Calculated properties

| formula | symmetry | method | remark | result | expt. |
|---|---|---|---|---|---|
| LaIrSi2 | Cmcm | PBE | - | ρ_calc 8.21 g/cm^3; signed distance to the hull of all other phases (positive above) -4 meV per atom; atomization energy per atom 6.11 eV per atom; DOS(EF) 0.51 per eV per atom | - |
| CsMoO(P2O7) | P21/c | r2SCAN+U | - | ρ_calc 3.76 g/cm^3; signed distance to the hull of all other phases (positive above) -10 meV per atom | - |
| Cs6PdPt2 | Cmcm | PBE | - | ρ_calc 5.75 g/cm^3; atomization energy per atom 2.08 eV per atom | - |
| double perovskite Ca2MgTeO6 | - | r2SCAN | - | total magnetic moment per atom 0.00 μ_B/atom | - |
| tetragonal bismuth(III) oxyiodide | P4/nmm | HSE06 | - | calculated Eg^dir 2.60 eV; calculated band gap with SOC 1.87 eV | smallest direct gap = 1.94 eV (298 K, optical absorption), band gap = 1.7 eV (tetragonal) |
| YAu8 | P-31m | r2SCAN | - | volume per atom 18.5 Å3/atom | - |
| MnPdAu2 | I4/mmm | PBE | - | total magnetic moment per atom 1.10 μ_B/atom | - |
| Fe5Cl14 | P-1 | r2SCAN+rVV10 | - | heat of formation -1.15 eV per atom | - |
| MnFe2V3O12 | Cc | r2SCAN+U | - | total magnetic moment per atom 0.22 μ_B/atom | - |
| Ti2NiAl3 | Cmcm | r2SCAN | the magnetic order is undecided | maximum local magnetic moment 0.71 μB; saturation magnetization 0.00 T; unsigned degree of spin polarisation at EF 0.0 %; energy gain of the FM state over the most stable alternative spin configuration -1 meV per magnetic atom | - |
| copper diphosphide (CuP2) | P21/c | PBE | - | volume per atom 16.3 Å3/atom | volume = 16.14 Å³/atom (diffraction) |
| caesium chromium tribromide (CsCrBr3) | Cmcm | r2SCAN+rVV10 | - | heat of formation -1.46 eV per atom | - |
| NiB | Pnma | PBE | - | ρ_calc 7.11 g/cm^3; signed distance to the hull of all other phases (positive above) 8 meV per atom; atomization energy per atom 5.74 eV per atom; DOS(EF) 0.40 per eV per atom | NiB (CrB type, Cmcm): density = 7.13 g/cm³ |
| LiFeS2 | I-42d | PBE | - | calculated energy band gap 0.51 eV | - |
| Ti2TaNb | F-43m | PBE | - | bulk modulus B0 138 GPa | - |
| CaSc2ThO6 | R3 | HSE06 | - | volume per atom 13.2 Å3/atom | - |
| defect chalcopyrite CdGa2Te4 | I-4 | r2SCAN | - | ρ_calc 5.51 g/cm^3; signed distance to the hull of all other phases (positive above) -19 meV per atom; atomization energy per atom 2.73 eV per atom | density = 5.77 g/cm³ (defect chalcopyrite) |
| LiVCl3 | P-3m1 | PBE | - | heat of formation -1.14 eV per atom | - |
| Lu3InSe6 | Pm | r2SCAN+rVV10 | - | total magnetic moment per atom 0.00 μ_B/atom | - |
| Cs2Pa(O2)F5 | C2/c | HSE06 | - | calculated Eg^dir 4.01 eV | - |
| Bi2Ge2Sb2Te5 | R-3m | PBE | - | total magnetic moment per atom 0.00 μ_B/atom | - |
| Na3NbSe4 | P-43m | HSE06 | - | volume per atom 45.8 Å3/atom | - |
| Rb3CrMn2As3 | Cmme | r2SCAN+rVV10 | - | heat of formation -0.56 eV per atom | - |
| Zr2C | R-3m | rev-vdW-DF2 | - | volume per atom 17.0 Å3/atom | - |
| NaBe2NF2 | P-3m1 | r2SCAN+rVV10 | - | heat of formation -2.34 eV per atom | - |
| NbB12 | Fm-3m | PBE | - | volume per atom 7.6 Å3/atom | - |
| zinc-blende AlP | F-43m | HSEsol | - | calculated Eg^dir 4.19 eV; ρ_calc 2.37 g/cm^3; signed distance to the hull of all other phases (positive above) -523 meV per atom | smallest direct gap = 3.6 eV (298 K, at zone centre), density = 2.42 g/cm³ |
| hexagonal nickel monoantimonide | - | r2SCAN | - | ρ_calc 8.75 g/cm^3; atomization energy per atom 3.85 eV per atom; DOS(EF) 0.43 per eV per atom | density = 8.23 g/cm³ (breithauptite, specific gravity) |
| double perovskite Y2CoRuO6 | - | r2SCAN+U | - | volume per atom 11.4 Å3/atom | - |
| LiSc(CO3)2 | R-3 | r2SCAN | - | heat of formation -2.25 eV per atom | - |
| Li2SiAs2 | P-4m2 | r2SCAN | - | ρ_calc 3.47 g/cm^3; atomization energy per atom 3.06 eV per atom | - |
| magnesium tetraphosphide (MgP4) | P21/c | r2SCANh | - | heat of formation -0.41 eV per atom | - |